Formula  Space group  Method  Volume [A^3/atom]  expt.
B1 potassium fluoride  -  DFT-r2SCAN  18.8  volume 19.11 Å³/atom (diffraction)
Ga4Ca  C2/m  DFT-r2SCAN  19.9  -
α-NaAlO2  R-3m  DFT-r2SCAN  9.3  -
Ni3Ca4C5  C2/m  DFT-PBE  15.8  -
Fe5Co4Ga  P4/mmm  DFT-r2SCAN  11.7  -
Mn2NbGe2  I4/mmm  DFT-r2SCAN  15.0  -
HgAuSBr  P21/m  DFT-r2SCAN  28.6  -
CaLaCu2O4  I-42m  DFT-PBE  13.0  -
PtZnO3  R3c  vdW-DF-cx  10.6  -
Nb3YO6  P6_322  DFT-PBE  13.2  -
Co2V3O10  C2  DFT-r2SCAN  9.3  -
TiZrTe  P4/nmm  r2SCAN+rVV10  23.2  -
Fe2CoNa2O5  P2_1  DFT-r2SCAN  12.9  -
AlTlTe2  I-42d  r2SCAN+rVV10  33.7  -
Tm5AuN3  P4/mmm  DFT-r2SCAN  17.0  -
Sc3Pd4Ge4  Immm  DFT-r2SCAN  17.1  -